* CoAu2Ag (Pmm2), +1.5% biaxial strain in the (001) plane: DFT-PBE longest center-to-vertex distance in the Ag coordination polyhedron 2.893 angstrom, strain perpendicular to the (001) plane -2.112 %
* SiSn (Imm2): MACE-MPA-0 (machine-learned potential) Debye characteristic temperature from elastic data 226.6 K
* MgZn3SnO6 (R3m), +1% uniaxial strain along [1-100]: DFT-PBE V/N 12.3 Å³ per atom
* gamma-Si3N4: SevenNet-l3i5 (machine-learned potential) B0 347 GPa [expt.: bulk modulus = 308 GPa (γ)]
* MoTe2, free-standing 2D crystal, +2.4% biaxial strain in its plane: DFT (LDA) lowest zone-centre optic mode frequency (negative when imaginary) 118.3 cm-1
* CdCu2 (I4/mmm): r2SCAN+rVV10 D(E) averaged from about 0.2 eV below to about 0.2 eV above EF 0.274 states/eV per atom, Fermi-surface average of vF 11.54 10⁵ m/s
* ordered In0.25Ga0.5Sc0.25N (P-42m), +1% uniaxial strain along [100]: DFT-PBE computed smallest direct gap 1.861 eV
* LiIO3 (P63), +2% biaxial strain in the (0001) plane: HSE06@PBE computed smallest direct gap 5.242 eV
* ordered Cd0.2Hg0.8S (R3m): PET-OMAD-S (machine-learned potential) Voigt–Reuss–Hill shear modulus 13.80 GPa, isotropic Young's modulus in the Voigt–Reuss–Hill (VRH) scheme 38.43 GPa, stiffness matrix element C11 79.33 GPa, stiffness matrix element C12 53.80 GPa, stiffness matrix element C13 44.78 GPa, stiffness matrix element C33 88.83 GPa
* alpha-WB (I41/amd), +0.8% biaxial strain in the (001) plane: MACE-MPA-0 (machine-learned potential) strain energy 2.776 meV per atom, direction-averaged in-plane stress σip (positive for tension) 5.293 GPa
* TaMn2IrCo2 (Pmma): DFT-PBE unit-cell edge length a 12.60 angstrom, lattice parameter b 2.744 angstrom, unit-cell parameter c 4.588 angstrom
* Zn5SeTe4 (R3m): DFT-PBEsol me* 0.10 m₀
* rocksalt RbF: DFT-PBE Voigt–Reuss–Hill shear modulus 13.30 GPa, isotropic Young's modulus in the Voigt–Reuss–Hill (VRH) scheme 33.91 GPa, stiffness matrix element C11 50.15 GPa, stiffness matrix element C12 12.62 GPa, stiffness matrix element C44 10.53 GPa [expt.: shear modulus = 12.84 GPa (NaCl structure, polycrystal, 298 K, Voigt-Reuss-Hill average of single-crystal constants, from single-crystal elastic constants), Young's modulus = 33.35 GPa (NaCl structure, polycrystal, 298 K, Voigt-Reuss-Hill average of single-crystal constants, from single-crystal elastic constants), C11 = 55.2 GPa (NaCl type, single crystal, 298 K), C12 = 13.5 GPa, C44 = 9.25 GPa (rocksalt)]
* Ge2SbScSe5 (P3m1): rev-vdW-DF2 V/N 24.1 Å³ per atom
* WCrO6 (P4/mmm), -3% biaxial strain in the (001) plane, other dimensions held: DFT-r2SCAN strain energy 51.44 meV per atom, direction-averaged in-plane stress σip (positive for tension) -22.77 GPa
* Ga2SeS (R3m): DFT (LDA) V/N 21.9 Å³ per atom
* Nb2CuAl (Pmmm), +1% biaxial strain in the (001) plane: DFT-r2SCAN longest center-to-vertex distance in the Al coordination polyhedron 2.859 angstrom, strain perpendicular to the (001) plane -0.902 %
* LaRu3GeSi (P6/mmm): DFT-r2SCAN (remark: doubtful: it includes the strain energy of another functional's geometry) heat of formation -0.57 eV per atom
* zincblende GaSb (F-43m): DFT-r2SCAN (remark: without LO-TO splitting) highest-frequency Γ mode without LO–TO splitting 223 cm-1 [expt.: highest zone-centre phonon = 226 cm⁻¹ (by Raman scattering, on a bulk sample)]
* AuInCl4 (C2/m), at 1 GPa: PBE+D3(BJ) (remark: doubtful) hole effective mass (harmonic mean over directions) 2.991 m₀
* klockmannite CuSe (P63/mmc): revPBE (remark: doubtful: it includes the strain energy of another functional's geometry) heat of formation -0.08 eV per atom [expt.: formation enthalpy = -39.5 kJ/mol (powder, 298.15 K, calorimetry)]
* C2Si3 (Cm): PET-MAD-S 1.6 (machine-learned potential) V/N 11.9 Å³ per atom
* Nb2C (Fd-3m): DFT-PBE (remark: doubtful: the cell is unstable against strain in DFT) stiffness matrix element C11 165.5 GPa, stiffness matrix element C12 229.5 GPa, stiffness matrix element C44 63.48 GPa
* ordered Sr0.5Ca0.5CrBi2 (P4mm): SevenNet-0 (machine-learned potential) (remark: not the ground state) stiffness matrix element C44 9.55 GPa